* TaOS [Pmn2₁]: PBEsol volume 15.3 Å³/atom
* FeClI, nanosheet: PBEsol magnetic moment 1.33 μ_B/atom
* BVO₄ [Cmmm]: PBEsol (remark: without LO-TO splitting) highest phonon wavenumber at q = 0 (without LO–TO splitting) 907 cm-1
* CrFePtPd [Pmm2], under +2.25% shear between [001] and [010]: r²SCAN theoretical band gap Eg 0.00 eV
* W₂SSe₃ [P3m1], +0.5% axial strain in the [11̄00] direction: PBE+D3(BJ) total energy per atom referenced to zero strain 0.188 meV per atom, σ_uniaxial (tensile > 0) 0.890 GPa
* TaVN₂ [P6̄], +0.75% axial strain in the [0001] direction: SevenNet-0 (machine-learned potential) volume 10.6 Å³/atom
* NbFeB [P-62m]: LDA theoretical band gap Eg 0.00 eV
* Mn₂STe [P3m1], in the Cd₂STe lattice: PBE maximum local spin moment 4.477 μB
* SnGe₂Te₃ [Cm]: PBE theoretical minimum vertical band gap 0.413 eV
* CoPtNi₂ [Pmmm]: revPBE electronic DOS in a window of about ±0.2 eV centered on the Fermi energy 1.172 states/eV per atom, average electron speed at the Fermi level 2.680 10⁵ m/s, spin polarization near EF -68.39 %, maximum local spin moment 1.894 μB
* Cd2SSe [P3m1], P3m1 order with 33% unlike pairs: PBEsol unit cell dimension a 4.204 angstrom, c lattice constant 20.59 angstrom, ρ 5.308 g/cm³, ⟨dNN⟩ 2.554 angstrom
* Fe2Co3Ni [P3m1]: EAM (force field) (remark: without LO-TO splitting) highest phonon wavenumber at q = 0 (without LO–TO splitting) 303 cm-1
* In4Se3S [P3m1]: r2SCAN+D3(BJ) hole conductivity effective mass (directional harmonic mean) 0.255 m₀
* barium aluminum tantalate [P4/mmm]: SevenNet-l3i5 (machine-learned potential) B0 150 GPa
* NaLiNb₂O₆ [R3], -1.6% axial strain in the [0001] direction: PBEsol hole conductivity effective mass (directional harmonic mean) 2.555 m₀, total energy per atom referenced to zero strain 1.726 meV per atom, σ_uniaxial (tensile > 0) -2.812 GPa
* BeZnSnGeP₄ [I4̄], under +0.75% shear between [001] and [110]: HSE06@PBE theoretical band gap Eg 1.76 eV
* CdMn3Te4 [P-3m1], no spin: PBE unit cell dimension a 4.185 angstrom, c lattice constant 10.85 angstrom, ρ 7.949 g/cm³, ⟨dNN⟩ 2.599 angstrom
* cesium hexafluorotitanate [P3̄m1], +1.5% equibiaxial strain in (0001): WC theoretical band gap Eg 5.01 eV
* SnSi5 [P3m1]: PET-OMat-S (machine-learned potential) (remark: without LO-TO splitting) highest phonon wavenumber at q = 0 (without LO–TO splitting) 478 cm-1
* Ba₂TiTaO₆ [Fm3̄m]: PBE volume 13.6 Å³/atom
* Ta₂CSi [Pmmn]: PET-MAD-S 1.6 (machine-learned potential) (remark: without LO-TO splitting) highest phonon wavenumber at q = 0 (without LO–TO splitting) 719 cm-1
* stannite copper cadmium germanium selenide [I4̄2m], -1.5% equibiaxial strain in (110): r²SCAN unit cell dimension a 5.771 angstrom, c lattice constant 10.92 angstrom, ρ 5.738 g/cm³, ⟨dNN⟩ 2.424 angstrom, shortest Se–X distance (X in the first shell) 2.390 angstrom, distance from Se to its farthest first-shell neighbor 2.661 angstrom; vs experiment: unstrained Cu2CdGeSe4 (I-42m): a = 5.747, c = 11.051 Å (powder X-ray diffraction); unstrained Cu2CdGeSe4 (stannite, I-42m): density 5.707 g/cm³ (300 K, X-ray)
* TiF2Cl2 [Cmmm], +0.5% biaxial strain in the (010) plane: PBE0 theoretical minimum vertical band gap 3.412 eV
* Cu₂IrGa [Fm3̄m], at 5 GPa: LDA volume 12.2 Å³/atom
* SbO2 [P42/mnm]: PBE (remark: doubtful: it includes the strain energy of another functional's geometry) relative energy vs. the C2/c polymorph 124.7 meV per atom
* Al₂TeSe, nanosheet, in the Ga₂TeSe lattice: PBE lowest zone-centre optic mode frequency (negative when imaginary) 53.01 cm-1
* LiSr₃IrO₆ [R3̄c], +0.5% equibiaxial strain in (0001): PBEsol out-of-plane strain ε⊥ for the (0001) orientation -0.317 %
* CaCdZnSe₃ [P3m1]: PBEsol ρ 4.487 g/cm³, ⟨dNN⟩ 2.566 angstrom, unit cell dimension a 4.256 angstrom, c lattice constant 10.73 angstrom, mean bond length between the Ca site and its 4 nearest neighbours 2.766 angstrom
* HfSn₂ [P6₂22], -1.2% equibiaxial strain in (0001): PBE (remark: doubtful) total energy per atom referenced to zero strain 4.512 meV per atom
* Pb₂MnSn₂O₈ [P2₁/m]: r²SCAN magnetic moment 0.00 μ_B/atom
* Hf₂ZrCN₂ [I4/mmm], -1.6% equibiaxial strain in (001): PET-MAD-S 1.6 (machine-learned potential) volume 11.8 Å³/atom
* TaW₃S₈ [P6̄m2]: GFN1-xTB (tight binding) volume 17.0 Å³/atom